Simulation summary

CoS2 (space group Pa-3) | r²SCAN | lattice constant a: 5.527 Å; vs expt.: a = 5.535 Å (pyrite, powder XRD)
Zn$_2$MoO$_4$(SeO$_3$) (space group P2$_1$) | PBE | lattice constant a: 5.185 Å | lattice constant b: 8.714 Å | lattice constant c: 7.405 Å | cell angle β: 98.86 degrees
Ca4Al6WO16 (space group I-43m) | vdW-DF3-opt2 | lattice constant a: 9.381 Å; vs expt.: a = 9.29 Å (diffraction)
titanium(III) oxybromide (space group Pmmn) | LAK | lattice constant a: 3.570 Å | lattice constant b: 3.781 Å | lattice constant c: 8.623 Å; vs expt.: a = 3.487, b = 3.787, c = 8.529 Å (diffraction, on the paper's own axes)
HoN (space group Fm-3m) | optB88-vdW | lattice constant a: 4.868 Å; vs expt.: a = 4.874 Å (NaCl type)
tetragonal thallium monoselenide (space group I4/mcm) | PBE0 | lattice constant a: 8.173 Å | lattice constant c: 7.068 Å; vs expt.: a = 8.02, c = 7 Å (tetragonal, single crystal, X-ray diffraction)
rocksalt dysprosium monoarsenide | optB86b-vdW | lattice constant a: 5.769 Å; vs expt.: a = 5.78 Å (diffraction)
β-sodium ferrite | optB86b-vdW | lattice constant a: 5.664 Å | lattice constant b: 7.037 Å | lattice constant c: 5.401 Å; vs expt.: a = 5.672, b = 7.136, c = 5.377 Å (diffraction, on the paper's own axes)
CuCrO2 (space group R-3m) | MS2 | lattice constant a: 2.953 Å | lattice constant c: 17.147 Å; vs expt.: a = 2.971, c = 17.074 Å (powder, 295 K, XRD)
L12 Zr$_3$Al | optB88-vdW | lattice constant a: 4.370 Å; vs expt.: a = 4.372 Å (Cu3Au type)
body-centered cubic metallic lithium | r²SCANh | lattice constant a: 3.477 Å; vs expt.: a = 3.5 Å (bcc, 298 K)
farringtonite tribasic magnesium phosphate (space group P2$_1$/c) | HSEsol | lattice constant a: 5.058 Å | lattice constant b: 8.175 Å | lattice constant c: 8.804 Å | cell angle β: 120.81 degrees; vs expt.: a = 5.075, b = 8.236, c = 8.831 Å (powder XRD, on the paper's own axes)